DFT results

Task: estimate the GGA-PBEsol result for titanium dioxide-B (-1.5% biaxial strain in the (001) plane).
Answer: calculated band gap 2.8 eV
Experimentally, TiO2 (TiO2 (B), C2/m) has a band gap of 3.0 eV (n-type).

Task: estimate the SevenNet-l3i5 (machine-learned potential) result for Cu2O [Fm-3m].
Answer: volume 12 Å³/atom
Experimentally, Cu2O (Pn-3m) has a volume of 12.97 Å³/atom (diffraction).

Q: What does WC give for AuRuC2O6 [#148]?
A: The calculated band gap is 0.0 eV.

Q: What does MACE-MPA-0 (machine-learned potential) give for cubic potassium fluorosilicate (+1.5% uniaxial strain along [111])?
A: The volume is 16 Å³/atom.
Measurements on unstrained K2SiF6 (Fm-3m) find a volume of 14.99 Å³/atom (diffraction).